DFT results

formula & symmetry & case & theory & remark & result & experiment \\
\hline
(100)-oriented tetragonal KCaAs surface & P4/nmm & 7.6 Å slab & TASK & - & electron affinity 0.71 eV & - \\
(11$\bar{2}$0)-oriented rhombohedral BaMg$_{2}$Ag$_{2}$Ga$_{2}$ surface & R$\bar{3}$m & 11.3 Å slab & HSE & - & work function 3.66 eV & - \\
trigonal Ti$_{3}$TaAl$_{2}$C$_{2}$ & P3m1 & - & HSE & - & calculated band gap 0.00 eV & - \\
tetragonal Rb$_{2}$CaMgSb$_{2}$ & P$\bar{4}$m2 & neutral antisite Mg on the Ca sublattice, periodic cell with 24 atoms & r²SCAN & - & mean outward shift of the defect site's first shell of neighbours -0.123 Å; largest shift of a host atom 0.123 Å & - \\
monoclinic CaAgAuSiS$_{4}$ & C2 & - & PET-OMAD-S (machine-learned potential) & doubtful: it relaxed to a cell whose proportions differ from the given one's by over 8% & energy of mixing from CaAu2SiS4 and CaAg2SiS4 in the I222 structure 4.485 meV/atom & - \\
K3NaH4 & Pm-3m & - & GGA-PBEsol & - & bulk modulus 17 GPa & - \\
(11$\bar{2}$0)-oriented trigonal AuInBi surface & P3m1 & 9.4 Å slab & r²SCAN & - & work function 4.23 eV & - \\
hexagonal Fe$_{6}$SiGe$_{2}$ & P$\bar{6}$2m & - & r²SCAN & - & density of states within about 0.2 eV of the Fermi level 0.349 states/eV per atom; spin polarisation near the Fermi level -54.14 %; shear modulus (Hill average) 66.61 GPa; Young's modulus (Hill average) 177.3 GPa; elastic constant C11 267.5 GPa; elastic constant C12 150.2 GPa & - \\
rhombohedral Fe$_{3}$Co$_{4}$ & R$\bar{3}$m & Ni-on-Co substitution (site 2 of 2), substituted fraction x = 1/16 & r²SCAN & - & lattice constant a 4.001 Å; lattice constant c 17.17 Å; mean distance from the doped site to its 14 nearest neighbours 2.614 Å; change in volume per atom 0.025 % & - \\
cubic USb & Fm$\bar{3}$m & - & HISS & - & density of states within about 0.2 eV of the Fermi level 0.180 states/eV per atom; spin polarisation near the Fermi level 47.54 %; largest spin moment on one atom 2.693 μB & ordered moment = 2.8 μB (for U) \\
monoclinic Nb$_{2}$ZrVB$_{3}$ & Cm & - & optB86b-vdW & - & density of states within about 0.4 eV of the Fermi level 0.524 states/eV per atom & - \\
(110)-oriented tetragonal FeCo$_{4}$Al$_{3}$ surface & P4/mmm & 10.0 Å slab & r²SCAN & - & calculated band gap 0.00 eV & - \\
Ba2SrWO6 & C2/m & (010) surface, 9.0 Å film & GGA-PBEsol & - & ionization energy 5.25 eV & - \\
Ga3Al5N7As & Cm & - & r²SCAN+D4 & - & density of states within about 0.4 eV of the Fermi level 0.026 states/eV per atom & - \\
rhombohedral HfTiNi$_{2}$ & R$\bar{3}$m & - & GGA-PBEsol & without LO-TO splitting & highest zone-center phonon frequency 257 cm-1 & - \\
Sr4S3 & R-3m & (10-11) surface, 10.9 Å film & r²SCAN & - & density of states within about 0.2 eV of the Fermi level 0.300 states/eV per atom & - \\